Simulation summary

hexagonal lanthanum oxysulfide, under biaxial strain of +1.2% in the (10-10) plane by SevenNet-0 (machine-learned potential) => average volume per atom 20.2 Å³/atom [expt.: unstrained La2O2S (P-3m1): volume = 19.70 Å³/atom (diffraction)]
MgSbSe3 (#148) by PBE+D3 => average volume per atom 27.1 Å³/atom
MgW (#65), under biaxial strain of -3% in the (010) plane by DFT-PBE => average volume per atom 16.3 Å³/atom [expt.: unstrained MgW (P2/c): volume = 32.58 Å³/atom (diffraction)]
ordered Sn0.1Si0.4Ge0.5 (#119) by DFT-PBE => average volume per atom 23.4 Å³/atom
W4Ti (#166) by DFT-PBE => average volume per atom 15.9 Å³/atom
PbHgS2 (R3m) by MACE-MPA-0 (machine-learned potential) => average volume per atom 31.8 Å³/atom
ordered Rb0.6Na0.4Br (#139), under 4 GPa by SevenNet-l3i5 (machine-learned potential) => average volume per atom 31.2 Å³/atom
HfOsSi (#189), +1.2% [11-20] uniaxial strain by DFT-PBEsol => average volume per atom 15.5 Å³/atom
Al3PAs2 (#44), under 1.5 GPa by GFN1-xTB (tight binding) => average volume per atom 21.1 Å³/atom
MgCuPCl (#25), -1.5% [100] uniaxial strain by SevenNet-0 (machine-learned potential) => average volume per atom 20.9 Å³/atom
ordered W0.5Mo0.5S2 (#160), +3% [1-100] uniaxial strain by MACE-MPA-0+D3(BJ) (machine-learned potential) => average volume per atom 18.0 Å³/atom
α-tin (#227) by PBE+D2 => average volume per atom 34.2 Å³/atom [expt.: volume = 34.19 Å³/atom (diffraction)]
ordered Cd0.2Mg0.8O (#119) by r2SCAN+rVV10 => average volume per atom 12.6 Å³/atom
SnSiC2 (P3m1), +1.2% biaxial strain in the (0001) plane by DFT-PBE => average volume per atom 13.7 Å³/atom
InAlPSb (Pmm2), at 2 GPa by DFT-PBEsol => average volume per atom 21.0 Å³/atom
Lu4PdGe8 (#25), under 2.5 GPa by CHGNet 0.3.0 (machine-learned potential) => average volume per atom 19.4 Å³/atom
TaGa3 (I4/mmm), at 9 GPa by PET-OMat-S (machine-learned potential) => average volume per atom 15.1 Å³/atom [expt.: TaGa3 (I4/mmm) at ambient pressure: volume = 16.05 Å³/atom (diffraction)]
Sr2TiRuO6 (#87), under biaxial strain of -0.5% in the (100) plane by MACE-MPA-0 (machine-learned potential) => average volume per atom 12.4 Å³/atom
Co5Pt2Cu (P3m1), +1.5% biaxial strain in the (0001) plane by DFT-PBEsol => average volume per atom 12.2 Å³/atom
ordered Sn0.5Ge0.5Se (#36) by rev-vdW-DF2 => average volume per atom 25.7 Å³/atom
rutile SnO2 (P42/mnm), +1.6% uniaxial strain along [001] by MACE-MPA-0 (machine-learned potential) => average volume per atom 12.6 Å³/atom [expt.: unstrained SnO2 (P42/mnm): volume = 11.92 Å³/atom (diffraction)]
HfZrTi2O8 (#25) by SevenNet-l3i5 (machine-learned potential) => average volume per atom 10.3 Å³/atom
YLuO3 (#161), -1.5% [11-20] uniaxial strain by PET-MAD-S 1.6+D3(BJ) (machine-learned potential) => average volume per atom 13.8 Å³/atom
GeBiSb3S7 (#156) by DFT (LDA) => average volume per atom 22.3 Å³/atom